According to r2SCAN meta-GGA, NaZnAs in Pnma, #62 has a bulk modulus of 54 GPa.
According to r2SCAN meta-GGA, tricobalt carbide (Co3C) in Pnma, #62 has a bulk modulus of 250 GPa. In the lab, Co3C (Pnma) shows a bulk modulus of 237 GPa (synchrotron XRD in a diamond anvil cell).
At the r2SCAN+U level, Fe3OF7 in P2/m, #10 shows a bulk modulus of 113 GPa.
At the r2SCAN meta-GGA level, chromium mononitride (CrN) in P-6m2, #187 (treated as non-magnetic) shows a bulk modulus of 384 GPa. As measured, CrN (Pnma) has a bulk modulus of 243 GPa (zero-pressure modulus from compression).
According to r2SCAN meta-GGA, potassium electro-sodalite (K4Al3Si3O12) has a bulk modulus of 55 GPa.
According to r2SCAN meta-GGA, Mg3Nb6O11 in P-3m1, #164 has a bulk modulus of 197 GPa.
At the r2SCAN meta-GGA level, SrCaFe3RuSi4 in P4/nmm, #129 shows a bulk modulus of 83 GPa.
At the r2SCAN meta-GGA level, Fe6WO12 in R-3, #148 shows a bulk modulus of 161 GPa.
At the r2SCAN meta-GGA level, RaCdO2 in I4/mcm, #140 shows a bulk modulus of 65 GPa.
According to r2SCAN meta-GGA, Sc3AlO6 in R-3, #148 has a bulk modulus of 194 GPa.
At the r2SCAN meta-GGA level, LiNbFeGa in F-43m, #216 shows a bulk modulus of 126 GPa.
At the r2SCAN meta-GGA level, AuZn in P213 shows a bulk modulus of 131 GPa. In the lab, AuZn (Pm-3m) shows a bulk modulus of 138.4 GPa (single crystal, from measured elastic constants).
At the r2SCAN meta-GGA level, La2Nb2O7 in Fd-3m, #227 shows a bulk modulus of 180 GPa.
At the r2SCAN meta-GGA level, TaNb2 in I4/mmm, #139 shows a bulk modulus of 185 GPa.
According to r2SCAN meta-GGA, TiFeZn in P3m1, #156 has a bulk modulus of 127 GPa.
According to r2SCAN+U, CuTaF6 in R-3, #148 has a bulk modulus of 14 GPa.